- TaPd2P2 in P-3m1: DFT-PBEsol bulk modulus B 186 GPa
- Cd6ZnS2Se5 in R3m: DFT-PBEsol bulk modulus B 56 GPa
- PdAuIn2 in P-3m1: DFT-HSE06 bulk modulus B 88 GPa
- Pd₂AgS₃ in P3̄m1: DFT-PBEsol bulk modulus B 72 GPa
- Ti₃W₂V in P4/mmm: DFT-PBEsol (remark: not the ground state; doubtful) bulk modulus B 182 GPa
- ordered Mo₀.₅W₀.₅Co₃ in Cmmm: PET-OMat-S (machine-learned potential) bulk modulus B 221 GPa
- Y₃RuAu₂ in P4/mmm: SevenNet-0 (machine-learned potential) bulk modulus B 100 GPa
- Ba₂SrAu in Amm2: DFT-PBEsol bulk modulus B 17 GPa
- Zr2CrAu in Fm-3m: DFT-PBEsol bulk modulus B 155 GPa
- NbMoSi in P6̄2m: DFT-HSE06 bulk modulus B 241 GPa
- TiAu2Al in Fm-3m: DFT-PBEsol bulk modulus B 157 GPa
- Y₃PdLiAg in I4/mmm: DFT-PBEsol bulk modulus B 65 GPa
- chalcopyrite CuInSe2 in I-42d: DFT-PBEsol bulk modulus B 63 GPa [measured: bulk modulus = 48 GPa (chalcopyrite)]
- lanthanum phosphate in I4₁/a: DFT-HSE06 bulk modulus B 145 GPa [measured: LaPO4 (P21/c): bulk modulus = 117 GPa (polycrystal)]
- MgLaAuGe₂ in I4̄m2: DFT-PBEsol bulk modulus B 83 GPa
- Mo2RhNi in I4/mmm: DFT-PBEsol bulk modulus B 278 GPa